Calculated properties

| compound | symmetry | case | method | remark | mean atomic volume [Å³/atom] | experimental value |
|---|---|---|---|---|---|---|
| monoclinic Ru3Ni3Ge2Si2 | Cm, monoclinic | (010) biaxial strain, ε = +1% | DFT-r2SCAN | - | 13.9 | - |
| cubic BaAlBr6 | Fm-3m, cubic | - | r2SCAN-L | - | 44.8 | - |
| B2 plutonium monosulfide | - | - | SevenNet-0 (machine-learned potential) | - | 21.3 | PuS (Fm-3m): volume = 21.27 Å³/atom (diffraction) |
| tetragonal MnZn | P4/mmm, tetragonal | ↑↑ spin arrangement | DFT-r2SCAN | doubtful | 14.3 | MnZn (Pm-3m): volume = 14.47 Å³/atom (diffraction) |